First-principles data

- carbon tetraiodide (CI<sub>4</sub>) (I-42m, No. 121): PET-MAD-S 1.6+D3(BJ) (machine-learned potential) atomic volume 36.6 Å3/atom
- Co-Ga compound Co<sub>5</sub>Ga<sub>6</sub> (Immm, No. 71), -2% uniaxial strain along [100]: PET-OMat-S (machine-learned potential) atomic volume 12.6 Å3/atom
- Ge<sub>6</sub>SnSi<sub>3</sub>C<sub>6</sub> (Pm, No. 6), +1% biaxial strain in the (001) plane: PET-OMat-S (machine-learned potential) atomic volume 14.6 Å3/atom
- Cd-Pt-Sn compound CdPtSn (F-43m, No. 216): MACE-MPA-0 (machine-learned potential) atomic volume 22.5 Å3/atom
- Al2CS (P-4m2): PBEsol atomic volume 15.2 Å3/atom
- C<sub>9</sub>H<sub>11</sub>NO<sub>3</sub> (P1, No. 1): optPBE-vdW atomic volume 9.3 Å3/atom [experiment: volume = 9.32 Å³/atom (173 K, diffraction)]
- indium monotelluride-II, +1% uniaxial strain along [110]: r²SCAN+D3(BJ) atomic volume 29.4 Å3/atom [experiment: unstrained InTe (Fm-3m): volume = 29.22 Å³/atom (diffraction)]
- CdSnAsSb (Cc, No. 9), +1% uniaxial strain along [001]: MACE-MPA-0 (machine-learned potential) atomic volume 32.6 Å3/atom
- YTiGe (I4/mmm): BEEF-vdW atomic volume 21.2 Å3/atom [experiment: volume = 20.85 Å³/atom (diffraction)]
- Ga<sub>6</sub>NP<sub>5</sub> (P3m1, No. 156), -0.5% biaxial strain in the (0001) plane: r2SCAN atomic volume 18.6 Å3/atom
- Ge4SSeTe2 (C2/m): AM05 atomic volume 23.4 Å3/atom
- Hf<sub>2</sub>ZrTiSe<sub>8</sub> (hafnium zirconium titanium selenide) (P2, No. 3): rev-vdW-DF2 atomic volume 24.1 Å3/atom